Calculated properties

Within DFT (r2SCAN), LaY2NO2 [P-3m1, #164] is found to have a D_calc of 6.617 g/cm³, an average nearest-neighbor distance of 2.412 Å, a unit-cell parameter a of 3.455 Å, a cell length c of 8.806 Å and an average nearest-neighbor distance at the 6-coordinate Y site of 2.387 Å.

1T-NbTe2 [P-3m1] was studied in rVV10, where its D_calc equals 6.898 g/cm³, its average nearest-neighbor distance equals 2.841 Å, its unit-cell parameter a equals 3.739 Å, its cell length c equals 6.922 Å and its average nearest-neighbor distance at the 6-coordinate Nb site equals 2.841 Å. Measurements on NbTe2 (P-3m1) find a = 3.66 Å (nanostructure). Measurements on NbTe2 (hexagonal) find a density of 7.6 g/cm³ (298 K).

Within DFT (r2SCAN), ZrPd3 [Pm-3m, #221] is found to have a D_calc of 10.66 g/cm³, an average nearest-neighbor distance of 2.827 Å, a unit-cell parameter a of 3.998 Å and an average nearest-neighbor distance at the 12-coordinate Zr site of 2.827 Å.

Li2YLuSeS3 [Pm, #6] was studied in DFT (r2SCAN), where its D_calc equals 4.563 g/cm³, its average nearest-neighbor distance equals 2.695 Å, its unit-cell parameter a equals 6.646 Å, its b-axis length equals 3.901 Å, its cell length c equals 6.770 Å and its β (conventional cell) equals 110.1 degrees.

Within DFT (PBEsol), AuBiW2O8 [P-1, #2] is found to have a D_calc of 8.996 g/cm³, an average nearest-neighbor distance of 1.891 Å, a unit-cell parameter a of 5.084 Å, a b-axis length of 6.037 Å, a cell length c of 6.237 Å and an average nearest-neighbor distance at the 2-coordinate Au site of 1.978 Å.

Hf2TiSiO8 [Cmm2, #35] was studied in DFT (r2SCAN), where its D_calc equals 7.224 g/cm³, its average nearest-neighbor distance equals 1.892 Å, its unit-cell parameter a equals 6.491 Å, its b-axis length equals 6.544 Å, its cell length c equals 6.071 Å and its average nearest-neighbor distance at the 6-coordinate Ti site equals 1.972 Å.

Within DFT (r2SCAN), MoAlO4 [Cmmm, #65] is found to have a D_calc of 5.251 g/cm³, an average nearest-neighbor distance of 1.895 Å, a unit-cell parameter a of 6.324 Å, a b-axis length of 6.609 Å, a cell length c of 2.829 Å and an average nearest-neighbor distance at the 6-coordinate Mo site of 1.966 Å.

Li2O [Fm-3m, #225] (+0.5% [001] uniaxial strain) was studied in DFT (PBEsol), where its D_calc equals 2.050 g/cm³, its average nearest-neighbor distance equals 1.988 Å, its minimum first-shell distance around Li equals 1.988 Å, its maximum first-shell bond length around lithium equals 1.988 Å and its mean transverse normal strain equals -0.045 %. In experiments on unstrained Li2O (Fm-3m), the density is 2.01 g/cm³ (288 to 293 K).

AuLi [P213] was studied in DFT (r2SCAN), where its D_calc equals 11.05 g/cm³, its average nearest-neighbor distance equals 2.597 Å, its unit-cell parameter a equals 4.967 Å and its average nearest-neighbor distance at the 7-coordinate Li site equals 2.661 Å.

Within DFT (PBEsol), RbSnInBr2Cl4 [C2] is found to have a D_calc of 3.306 g/cm³, an average nearest-neighbor distance of 2.676 Å, a unit-cell parameter a of 7.303 Å, a b-axis length of 12.03 Å, a cell length c of 7.108 Å and a β (conventional cell) of 93.31 degrees.

Within DFT (r2SCAN), TaCuGaAl [Pmmm, #47] is found to have a D_calc of 9.715 g/cm³, an average nearest-neighbor distance of 2.715 Å, a unit-cell parameter a of 3.790 Å, a b-axis length of 3.888 Å, a cell length c of 3.958 Å and an average nearest-neighbor distance at the 12-coordinate Ta site of 2.743 Å.

Ti3AlC [Pm-3m] (+1.5% uniaxial strain along [110]) was studied in DFT (r2SCAN), where its D_calc equals 4.158 g/cm³, its average nearest-neighbor distance equals 2.256 Å, its minimum first-shell distance around C equals 2.079 Å, its maximum first-shell bond length around carbon equals 2.094 Å and its mean transverse normal strain equals -0.360 %.

Cs2TeBr6 [I4/mmm, #139] was studied in hybrid DFT (HSE06), where its D_calc equals 4.104 g/cm³, its average nearest-neighbor distance equals 2.985 Å, its unit-cell parameter a equals 7.932 Å, its cell length c equals 11.23 Å and its average nearest-neighbor distance at the 12-coordinate Cs site equals 3.968 Å.

Within DFT (r2SCAN), BaRuCoAs2 [I-4m2, #119] is found to have a D_calc of 7.242 g/cm³, an average nearest-neighbor distance of 2.581 Å, a unit-cell parameter a of 3.986 Å, a cell length c of 12.91 Å and an average nearest-neighbor distance at the 16-coordinate Ba site of 3.608 Å.

ordered In0.5Ga0.25Al0.25Sb0.75P0.25 [Cm, #8] was studied in DFT (r2SCAN), where its D_calc equals 5.061 g/cm³, its average nearest-neighbor distance equals 2.570 Å, its unit-cell parameter a equals 14.52 Å, its b-axis length equals 4.380 Å, its cell length c equals 7.564 Å and its β (conventional cell) equals 99.81 degrees.

ScInCu2O4 [P-6m2] (2 + 2 superlattice) was studied in DFT (PBEsol), where its D_calc equals 5.546 g/cm³, its average nearest-neighbor distance equals 1.901 Å, its unit-cell parameter a equals 3.256 Å, its cell length c equals 22.89 Å, its mean bond length at the Sc site for 6-fold coordination equals 2.125 Å and its mean bond length at the In site for 6-fold coordination equals 2.172 Å.

Within DFT (r2SCAN), Cd2La2CuAgP4 [Cm] is found to have a D_calc of 6.029 g/cm³, an average nearest-neighbor distance of 2.618 Å, a unit-cell parameter a of 15.94 Å, a b-axis length of 4.226 Å, a cell length c of 7.339 Å and a β (conventional cell) of 117.3 degrees.

NaSnIrH6 [P3m1, #156] was studied in DFT (r2SCAN), where its D_calc equals 5.494 g/cm³, its average nearest-neighbor distance equals 1.832 Å, its unit-cell parameter a equals 4.821 Å, its cell length c equals 5.105 Å and its average nearest-neighbor distance at the 15-coordinate Sn site equals 2.752 Å.

Within DFT (r2SCAN), chalcopyrite In0.5Ga0.5P is found to have a D_calc of 4.488 g/cm³, an average nearest-neighbor distance of 2.415 Å, a unit-cell parameter a of 5.688 Å, a cell length c of 11.28 Å and a shortest interatomic distance involving Ga of 2.370 Å.

Within DFT (r2SCAN), ZnPbP2 [I-42d, #122] is found to have a D_calc of 5.818 g/cm³, an average nearest-neighbor distance of 2.439 Å, a unit-cell parameter a of 5.740 Å, a cell length c of 11.59 Å and a mean bond length at the Pb site for 4-fold coordination of 2.620 Å.

Within DFT (r2SCAN), ordered NbMo0.5W0.5 [Ama2, #40] is found to have a D_calc of 11.30 g/cm³, an average nearest-neighbor distance of 2.640 Å, a unit-cell parameter a of 5.167 Å, a b-axis length of 7.271 Å, a cell length c of 7.286 Å and a mean bond length at the Nb site for 14-fold coordination of 2.995 Å.

Within DFT (r2SCAN), Y2NiZnC [P4/mmm] is found to have a D_calc of 5.757 g/cm³, an average nearest-neighbor distance of 2.344 Å, a unit-cell parameter a of 4.980 Å, a cell length c of 3.650 Å and an average nearest-neighbor distance at the 8-coordinate Zn site of 3.087 Å.

ordered Cd0.25Hg0.75S [P-43m, #215] was studied in hybrid DFT (HSE06), where its D_calc equals 6.765 g/cm³, its average nearest-neighbor distance equals 2.555 Å, its unit-cell parameter a equals 5.913 Å and its average nearest-neighbor distance at the 4-coordinate Cd site equals 2.550 Å.

NaSnI3 [Cmc2_1, #36] was studied in r2SCAN+rVV10, where its D_calc equals 4.477 g/cm³, its average nearest-neighbor distance equals 3.070 Å, its unit-cell parameter a equals 4.495 Å, its b-axis length equals 22.24 Å, its cell length c equals 7.752 Å and its avg. 1NN shell distance (I site) equals 3.215 Å.